First-principles data

HISS gives Sc6CuTe2 in P-62m a calculated band gap of 0.00 eV.
HSE06 gives the RbTlAu2I4 (001) surface in I222, #23 (slab thickness = 4.3 Å) a calculated band gap of 4.03 eV.
HSE06 gives a (010) film of La3RuSn (about 7 Å thick (on the ordered crystal's own axes), with Lu for the outermost La) a calculated band gap of 0.00 eV.
r2SCAN gives TaW3Al12 in Immm, #71 a calculated band gap of 0.00 eV.
WC gives HfRuSi in Pnma a calculated band gap of 0.00 eV.
HSE12 predicts that CsLiTlBi in R3m, #160 has a calculated band gap of 0.77 eV.
HSE06 gives the Nb3Pd2 (101) surface in I4/mmm, #139 (slab thickness = 8.3 Å) a calculated band gap of 0.00 eV.
HSEsol predicts that the Y3FeAl3Sn2 (10-10) surface in P-62m, #189 (slab thickness = 6.2 Å) has a calculated band gap of 0.00 eV.
HSE06 gives the Ge2Sb2SeTe4 (010) surface in Cm, #8 (slab thickness = 5.9 Å) a calculated band gap of 1.23 eV. Experiment gives Ge2Sb2SeTe4 (alloy, R-3m) a band gap of 0.59 eV (film, FTIR reflectance and ellipsometry).
PBEsol predicts that the MgAgAs-type ErAuSn (110) surface (slab thickness = 4.7 Å) has a calculated band gap of 0.00 eV.
r2SCAN+rVV10 predicts that the ScZrRuCo (110) surface in F-43m, #216 (slab thickness = 11.2 Å) has a calculated band gap of 0.00 eV.
HISS predicts that the SrCu3Si2 (10-10) surface in P63/mmc, #194 (slab thickness = 10.4 Å) has a calculated band gap of 0.00 eV.
HSE06 gives a slab model of the (001) surface of Ba3Ag2Sn2 (roughly 8 angstroms thick, using the ordered phase's crystallographic axes, outermost tin atoms replaced by silicon) a calculated band gap of 0.00 eV.
r2SCAN+D3(BJ) predicts that HfTe2 in C2/m, #12 has a calculated band gap of 0.00 eV.
GW (G0W0@r2SCAN) predicts that Al3BP4 in Cm, #8 has a calculated band gap of 2.08 eV.
optB88-vdW gives SnB2O3F2 in P31m a calculated band gap of 4.58 eV. In experiments on it, the band gap is 5.1 eV (powder, UV-vis reflectance).
v2-sregTM gives the Pt4Cu (110) surface in I4/m, #87 (slab thickness = 4.3 Å) a calculated band gap of 0.00 eV.
HSE06 predicts that the Sc2AgGa (110) surface in P4/mmm, #123 (slab thickness = 7.0 Å) has a calculated band gap of 0.00 eV.
PBEsol+DMFT predicts that the NiAu2Zn2 (001) surface in C2/m, #12 (slab thickness = 15.9 Å) has a calculated band gap of 0.00 eV.
HISS predicts that the RhNi3Si2 (010) surface in Pmc21, #26 (slab thickness = 13.8 Å) has a calculated band gap of 0.00 eV.
LDA predicts that ScPdIn2 in Cmcm, #63 has a calculated band gap of 0.00 eV.
HSE06 gives ordered Mg0.2Cd0.8O in I-4, #82 a calculated band gap of 1.64 eV.
HSE06 predicts that the SrCuCo2F8 (100) surface in Cmmm, #65 (slab thickness = 10.2 Å) has a calculated band gap of 2.46 eV.
HSE06 predicts that the Na2PtS2 (010) surface in Immm, #71 (slab thickness = 9.9 Å) has a calculated band gap of 0.83 eV.